DFT (r2SCAN) run on wurtzite AlN in #186 finished: calculated band gap = 4.88 eV; vs observed: band gap 6.2 eV (wurtzite, 300 K, direct)
PBE0@PBE run on orthorhombic MgZn2SeTe2 in #44, (100) surface plane, film 8.5 angstroms in thickness finished: calculated band gap = 3.57 eV
DFT (PBEsol) run on hexagonal LiRh in #187, (11-20) surface plane, film 6.6 angstroms in thickness finished: calculated band gap = 0.00 eV; vs observed: bulk LiRh (P-6m2): band gap 0 eV (a metal, no gap)
DFT (PBEsol) run on Ga2PAs in P3m1, (11-20) surface, 7.8 Å film finished: calculated band gap = 1.48 eV; vs observed: bulk Ga2PAs (alloy, F-43m): band gap 2.0 eV (300 K)
r2SCAN+rVV10 run on InSe in R3m, sheet, 3 layers finished: calculated band gap = 1.20 eV; vs observed: InSe (gamma, layered, R3m): optical gap 1.55 eV (few layers, 4 layers, 300 K, photoluminescence)
HSE06@PBE run on rhombohedral ordered Ga0.5Al0.5Sb in #160, (11-20) surface plane, film 4.4 angstroms in thickness finished: calculated band gap = 1.73 eV
TPSS run on Y4P2Se3 in P-6m2 finished: calculated band gap = 0.00 eV
DFT (PBEsol) run on Ag2CuAl in P3m1, (11-20) surface, 5.7 Å film finished: calculated band gap = 0.00 eV
HSE06@PBE run on trigonal BiSbI6 in #149, freestanding sheet, number of layers: 1 finished: calculated band gap = 2.95 eV
DFT (PBE) run on rock-salt InN in Fm-3m finished: calculated band gap = 0.00 eV; vs observed: InN (P63mc): band gap 0.7 eV (photoluminescence)
r2SCANh run on In2Ga2AlPAs4 in Cm finished: calculated band gap = 1.35 eV
hybrid DFT (HSE06) run on monoclinic Cr5Te5S3 in #8 finished: calculated band gap = 0.00 eV
PBE0@PBE run on tetragonal HfO2, (100) surface plane, film 8.9 angstroms in thickness finished: calculated band gap = 5.64 eV; vs observed: bulk HfO2 (phase not stated): band gap 5.9 eV
DFT (PBE) run on cubic Ba2AlTaO6 in #225 finished: calculated band gap = 3.70 eV
vdW-DF2 run on ordered AlTe0.5Se0.5, freestanding sheet finished: calculated band gap = 1.79 eV
PBE+D3(BJ) run on orthorhombic Si2CSn in #31 finished: calculated band gap = 0.44 eV
GLLB-SC run on MgCdZn2S4 in P3m1, (11-20) surface, 3.9 Å film finished: calculated band gap = 5.22 eV
hybrid DFT (HSE06) run on orthorhombic ordered AlP0.5Sb0.5 in #25 finished: calculated band gap = 0.86 eV
DFT (PBEsol) run on hexagonal Gd2O3, (0001) surface plane, film 11.7 angstroms in thickness finished: calculated band gap = 2.99 eV; vs observed: bulk Gd2O3 (Ia-3): band gap 5.4 eV (at an unstated temperature)
DFT (r2SCAN) run on diamond-cubic Ge in Fd-3m, (111) surface, 19.7 Å film, hydrogen-capped finished: calculated band gap = 0.55 eV
PBE0@PBE run on ordered PtPdSe2Te1.5S0.5, freestanding sheet finished: calculated band gap = 2.73 eV
PBE0@PBE run on tetragonal ordered Hf0.5Zr0.5Si0.5Ge0.5O4 in #82 finished: calculated band gap = 6.88 eV
DFT (LDA) run on orthorhombic TiSe in #62, (001) surface plane, film 15.7 angstroms in thickness finished: calculated band gap = 0.00 eV
HSE06+D3(BJ) run on cubic Cs2GeI6 in #225, (111) surface plane, film 19.6 angstroms in thickness finished: calculated band gap = 0.23 eV
DFT (PBEsol) run on MgZr in R-3m, (11-20) surface, 7.6 Å film finished: calculated band gap = 0.00 eV
hybrid DFT (HSE06) run on ordered TaVTe0.5Se3.5, freestanding sheet finished: calculated band gap = 0.00 eV
HSE06@PBE run on WMoS2Te2 in Cm finished: calculated band gap = 1.14 eV
HSE06@PBE run on cubic NaBaSrO6Cl in #216 finished: calculated band gap = 2.97 eV
HSE06@PBE run on hexagonal BN in #187, freestanding sheet, 2 layers thick finished: calculated band gap = 5.72 eV; vs observed: BN (P-6m2): optical gap 5.83 eV (film, 1 layer, UV-vis absorption)
DFT (PBEsol) run on cubic GeCSn14 in #216 finished: calculated band gap = 0.00 eV
DFT (PBE) run on rhombohedral ordered In0.6Al0.4P in #160, (11-20) surface plane, film 8.2 angstroms in thickness finished: calculated band gap = 1.50 eV; vs observed: In0.6Al0.4P (alloy, P63mc): band gap 2.23 eV (nanostructure, 300 K, photoluminescence)
PBE0@PBE run on trigonal ordered In0.5Al0.5N in #156, (11-20) surface plane, film 9.8 angstroms in thickness finished: calculated band gap = 2.80 eV; vs observed: In0.5Al0.5N (alloy, wurtzite, P63mc): optical gap 2.56 eV (film, sputtered on sapphire, degenerate n-type 10^20-10^21 cm-3, Burstein-Moss shifted)